Computed values

crystal; symmetry; case; measured; method; remark; computed bandgap energy [eV]
rutile GeO2; P42/mnm; -; band gap 4.68 eV (rutile, 10 K, optical absorption); B3LYP; -; 3.96
monoclinic BaPtAs2; P2/m, no. 10; -; -; optB88-vdW; -; 0.00
trigonal Hf2PtS5Se; P3m1, no. 156; +2% uniaxial strain along [1-100], other dimensions held; -; PBEsol+SOC; -; 0.38
hexagonal MgZrAu2Si2; P-6m2, no. 187; -; -; LDA; -; 0.00
trigonal Al2Tl2SSe3; P3m1, no. 156; -2% biaxial strain in the (0001) plane; -; HISS; -; 0.38
orthorhombic NiGe; -; -3% biaxial strain in the (001) plane; -; HSE12s; -; 0.00
orthorhombic GeSi5C6; Pmm2, no. 25; -; -; DD-PBE0; -; 2.17
trigonal Ba3SnTi2O9; P-3m1, no. 164; -; -; r2SCAN; -; 2.89
K2BaTa2O7; I4/mmm; at 4 GPa; -; HSE06; -; 3.63
monoclinic Ca4Zn2SbAsBi2; Cm, no. 8; -; -; PBE0; -; 1.35
ZrV5; Cmmm; -; -; HSE06; doubtful: it relaxed to a cell whose proportions differ from the given one's by over 8%; 0.00
orthorhombic BeZn2Te3; Imm2, no. 44; -; -; PBEsol; -; 1.87